Simulation summary

Crystal  Symmetry  Case  measured  Theory  Remark  Result
zincblende SiGe  -  -  -  MACE-MPA-0 (machine-learned potential)  -  isotropic shear modulus μ (Hill approximation) 42.90 GPa; VRH-averaged elastic modulus E 108.2 GPa; ΔE relative to Imm2 13.31 meV per atom
Al4PAs3  Pmm2  -  -  PET-OMat-S (machine-learned potential)  -  isotropic shear modulus μ (Hill approximation) 41.09 GPa; VRH-averaged elastic modulus E 103.3 GPa; Voigt-Reuss-Hill Poisson ratio ν_VRH 0.257; empirically estimated Vickers hardness 6.205 GPa; isotropic aggregate VP 6.164 km/s; isotropic aggregate VS 3.526 km/s
BaLuAl4Ge4  P2/m  -  -  SevenNet-0 (machine-learned potential)  -  isotropic shear modulus μ (Hill approximation) 14.35 GPa; VRH-averaged elastic modulus E 39.68 GPa
zincblende aluminum antimonide  -  -  shear modulus = 31.1 GPa (zincblende, isotropic polycrystal average), Young's modulus = 79.4 GPa (zincblende, isotropic polycrystal average), C11 = 89.39 GPa (sphalerite, 300 K, ultrasonic wave propagation), C12 = 44.27 GPa (single crystal, 300 K), C44 = 41.6 GPa (300 K)  r²SCAN  -  isotropic shear modulus μ (Hill approximation) 32.33 GPa; VRH-averaged elastic modulus E 81.30 GPa; stiffness matrix element C11 86.01 GPa; stiffness matrix element C12 40.73 GPa; stiffness matrix element C44 41.06 GPa
wurtzite silicon carbide  -  -  SiC (phase not stated): shear modulus = 174 GPa, Young's modulus = 420 GPa (ceramic)  LDA  -  isotropic shear modulus μ (Hill approximation) 198.3 GPa; VRH-averaged elastic modulus E 461.9 GPa; stiffness matrix element C11 531.1 GPa; stiffness matrix element C12 108.7 GPa; stiffness matrix element C13 52.09 GPa
Ba8As4OH2  I4/mmm  -  -  GGA-PBEsol  -  isotropic shear modulus μ (Hill approximation) 20.13 GPa; VRH-averaged elastic modulus E 51.64 GPa; stiffness matrix element C11 75.07 GPa; stiffness matrix element C12 23.36 GPa; stiffness matrix element C13 19.28 GPa
NbTiCSi  P4/mmm  -  -  MACE-MPA-0 (machine-learned potential)  -  isotropic shear modulus μ (Hill approximation) 73.98 GPa; VRH-averaged elastic modulus E 196.5 GPa; stiffness matrix element C11 296.2 GPa; stiffness matrix element C12 237.4 GPa; stiffness matrix element C13 80.15 GPa; stiffness matrix element C33 339.9 GPa
NbWMoNi  F-43m  -  -  MACE-MPA-0 (machine-learned potential)  -  isotropic shear modulus μ (Hill approximation) 42.32 GPa; VRH-averaged elastic modulus E 119.7 GPa; stiffness matrix element C11 252.3 GPa; stiffness matrix element C12 223.5 GPa; stiffness matrix element C44 83.69 GPa; Voigt-Reuss-Hill Poisson ratio ν_VRH 0.414
Al2NP  P3m1  -  -  GGA-PBE  -  isotropic shear modulus μ (Hill approximation) 56.24 GPa; VRH-averaged elastic modulus E 144.4 GPa; stiffness matrix element C11 184.0 GPa; stiffness matrix element C12 65.37 GPa; stiffness matrix element C13 70.94 GPa; stiffness matrix element C33 226.3 GPa
NbWAl10  R-3  -  -  PET-OMAD-S (machine-learned potential)  -  isotropic shear modulus μ (Hill approximation) 88.67 GPa; VRH-averaged elastic modulus E 212.7 GPa; stiffness matrix element C11 210.5 GPa; stiffness matrix element C12 49.99 GPa; stiffness matrix element C13 73.65 GPa; stiffness matrix element C33 256.0 GPa
fluorite-type tin dioxide  -  on the lattice of ZrO2  unstrained SnO2 (P42/mnm): shear modulus = 98 GPa (polycrystal, ultrasonic), Young's modulus = 233 GPa, Poisson's ratio = 0.29 (single crystal, Voigt-Reuss-Hill average of ultrasonic elastic constants)  SevenNet-0 (machine-learned potential)  -  isotropic shear modulus μ (Hill approximation) 57.99 GPa; VRH-averaged elastic modulus E 158.1 GPa; stiffness matrix element C11 434.0 GPa; stiffness matrix element C12 71.26 GPa; stiffness matrix element C44 20.19 GPa; Voigt-Reuss-Hill Poisson ratio ν_VRH 0.363
wurtzite boron nitride  -  -  BN (cubic, F-43m): shear modulus = 409 GPa (isotropic average); BN (hexagonal, P63/mmc): Young's modulus = 33.9 GPa (ceramic, 296 K, hot-pressed, anisotropic, perpendicular direction)  rev-vdW-DF2  -  isotropic shear modulus μ (Hill approximation) 385.8 GPa; VRH-averaged elastic modulus E 863.7 GPa; ΔE relative to P-6m2 13.97 meV per atom
rocksalt sodium fluoride  -  -  shear modulus = 31 GPa (polycrystal, 298 K), Young's modulus = 76 GPa, C11 = 97 GPa, C12 = 23.8 GPa (NaCl type, single crystal, 300 K), C44 = 28.2 GPa (B1, single crystal, 298 K, adiabatic)  LDA  -  isotropic shear modulus μ (Hill approximation) 37.06 GPa; VRH-averaged elastic modulus E 92.57 GPa; stiffness matrix element C11 134.8 GPa; stiffness matrix element C12 24.77 GPa; stiffness matrix element C44 28.32 GPa
barium orthotitanate  I4/mmm  on the lattice of Ba2HfO4  -  optB88-vdW  -  isotropic shear modulus μ (Hill approximation) 51.86 GPa; VRH-averaged elastic modulus E 124.1 GPa; stiffness matrix element C11 133.4 GPa; stiffness matrix element C12 43.11 GPa; stiffness matrix element C13 38.48 GPa
HfVWC2  R3m  -  -  PET-OMAD-S (machine-learned potential)  -  isotropic shear modulus μ (Hill approximation) 123.2 GPa; VRH-averaged elastic modulus E 314.4 GPa; stiffness matrix element C11 422.4 GPa; stiffness matrix element C12 114.8 GPa; stiffness matrix element C13 153.7 GPa; stiffness matrix element C33 421.0 GPa
Ge2BiSb3Te8  Pm  -  -  MACE-MPA-0 (machine-learned potential)  -  isotropic shear modulus μ (Hill approximation) 9.56 GPa; VRH-averaged elastic modulus E 26.51 GPa; Voigt-Reuss-Hill Poisson ratio ν_VRH 0.387; isotropic aggregate VP 2.781 km/s; isotropic aggregate VS 1.196 km/s; elastic Debye temperature θD 128.2 K
Pb4AlGa3Si4H4  P3m1  -  -  MACE-MPA-0 (machine-learned potential)  doubtful: it relaxed to a cell whose proportions differ from the given one's by over 8%  isotropic shear modulus μ (Hill approximation) 16.89 GPa; VRH-averaged elastic modulus E 44.85 GPa; stiffness matrix element C11 87.65 GPa; stiffness matrix element C12 37.68 GPa; stiffness matrix element C13 34.50 GPa; stiffness matrix element C33 40.06 GPa
SnSb  Fm-3m  on the lattice of SnAs  -  PET-MAD-S 1.6 (machine-learned potential)  -  isotropic shear modulus μ (Hill approximation) 47.55 GPa; VRH-averaged elastic modulus E 127.3 GPa; stiffness matrix element C11 284.8 GPa; stiffness matrix element C12 54.60 GPa; stiffness matrix element C44 23.76 GPa
AuBe  Pm-3m  -  -  PET-MAD-S 1.6 (machine-learned potential)  -  isotropic shear modulus μ (Hill approximation) 42.44 GPa; VRH-averaged elastic modulus E 115.6 GPa; ΔE relative to P213 72.99 meV per atom
Ga3AlAs4  P-4m2  -  -  GFN1-xTB (tight binding)  -  isotropic shear modulus μ (Hill approximation) 25.85 GPa; VRH-averaged elastic modulus E 66.27 GPa; Voigt-Reuss-Hill Poisson ratio ν_VRH 0.282; empirically estimated Vickers hardness 3.903 GPa; isotropic aggregate VP 4.231 km/s; isotropic aggregate VS 2.332 km/s
W2MoN3  P-6m2  -  -  PET-MAD-S 1.6 (machine-learned potential)  -  isotropic shear modulus μ (Hill approximation) 120.0 GPa; VRH-averaged elastic modulus E 319.8 GPa; stiffness matrix element C11 503.5 GPa; stiffness matrix element C12 199.5 GPa; stiffness matrix element C13 222.1 GPa; stiffness matrix element C33 593.8 GPa
MgAg  P3m1  -  -  SevenNet-0 (machine-learned potential)  -  isotropic shear modulus μ (Hill approximation) 17.43 GPa; VRH-averaged elastic modulus E 47.34 GPa; stiffness matrix element C11 73.48 GPa; stiffness matrix element C12 47.47 GPa; stiffness matrix element C13 40.90 GPa; stiffness matrix element C33 97.28 GPa
TiTa2NbO8  Pmmm  -  -  PET-OMat-S (machine-learned potential)  -  isotropic shear modulus μ (Hill approximation) 104.1 GPa; VRH-averaged elastic modulus E 269.3 GPa; Voigt-Reuss-Hill Poisson ratio ν_VRH 0.294; isotropic aggregate VP 6.958 km/s; isotropic aggregate VS 3.760 km/s; elastic Debye temperature θD 547.9 K
In2GaAlS6  R3  -  -  MACE-MPA-0 (machine-learned potential)  -  isotropic shear modulus μ (Hill approximation) 16.91 GPa; VRH-averaged elastic modulus E 47.01 GPa; stiffness matrix element C11 118.7 GPa; stiffness matrix element C12 71.29 GPa; stiffness matrix element C13 39.33 GPa; stiffness matrix element C33 111.5 GPa
B2 cesium fluoride  -  -  CsF (NaCl structure, Fm-3m): shear modulus = 9.61 GPa (polycrystal, 298 K, Voigt-Reuss-Hill average of single-crystal constants, from single-crystal elastic constants), Young's modulus = 25.41 GPa (polycrystal, 298 K, Voigt-Reuss-Hill average of single-crystal constants, from single-crystal elastic constants), Poisson's ratio = 0.323 (polycrystal, 298 K, Voigt-Reuss-Hill average of single-crystal constants, from single-crystal elastic constants)  PET-OMat-S+D3(BJ) (machine-learned potential)  -  isotropic shear modulus μ (Hill approximation) 9.39 GPa; VRH-averaged elastic modulus E 25.31 GPa; total energy with respect to the NaCl-type structure 86.90 meV per atom; Voigt-Reuss-Hill Poisson ratio ν_VRH 0.347
MgCoGeO4  Imma  -  -  MACE-MPA-0 (machine-learned potential)  -  isotropic shear modulus μ (Hill approximation) 63.98 GPa; VRH-averaged elastic modulus E 166.8 GPa
marcasite-type RuP2  Pnnm  -  -  r²SCAN  -  isotropic shear modulus μ (Hill approximation) 153.1 GPa; VRH-averaged elastic modulus E 366.3 GPa; Voigt-Reuss-Hill Poisson ratio ν_VRH 0.196; isotropic aggregate VP 8.083 km/s; isotropic aggregate VS 4.970 km/s
In2Ga3P5  R3m  -  -  GFN1-xTB (tight binding)  -  isotropic shear modulus μ (Hill approximation) 33.10 GPa; VRH-averaged elastic modulus E 85.89 GPa; stiffness matrix element C11 117.1 GPa; stiffness matrix element C12 46.40 GPa; stiffness matrix element C13 43.03 GPa; stiffness matrix element C33 138.4 GPa
rock-salt GeS  Fm-3m  -  -  GGA-PBEsol  -  isotropic shear modulus μ (Hill approximation) 53.68 GPa; VRH-averaged elastic modulus E 129.1 GPa; stiffness matrix element C11 199.4 GPa; stiffness matrix element C12 8.94 GPa; stiffness matrix element C44 35.84 GPa; Voigt-Reuss-Hill Poisson ratio ν_VRH 0.203
CoCuSnBi  P3m1  -  -  PET-OMat-S (machine-learned potential)  -  isotropic shear modulus μ (Hill approximation) 34.92 GPa; VRH-averaged elastic modulus E 91.62 GPa; stiffness matrix element C11 122.7 GPa; stiffness matrix element C12 69.86 GPa; stiffness matrix element C13 53.62 GPa; stiffness matrix element C33 130.8 GPa
GaBiO4  P3121  -  -  SevenNet-0 (machine-learned potential)  -  isotropic shear modulus μ (Hill approximation) 5.45 GPa; VRH-averaged elastic modulus E 14.96 GPa; stiffness matrix element C11 24.93 GPa; stiffness matrix element C12 15.93 GPa; stiffness matrix element C13 12.09 GPa; stiffness matrix element C33 51.37 GPa
zincblende indium phosphide  -  -  shear modulus = 33 GPa, Young's modulus = 89 GPa, C11 = 101.1 GPa (zincblende, 300 K), C12 = 56.1 GPa, C44 = 45.6 GPa (298 K)  GGA-PBE  -  isotropic shear modulus μ (Hill approximation) 31.33 GPa; VRH-averaged elastic modulus E 79.97 GPa; stiffness matrix element C11 86.95 GPa; stiffness matrix element C12 45.87 GPa; stiffness matrix element C44 41.58 GPa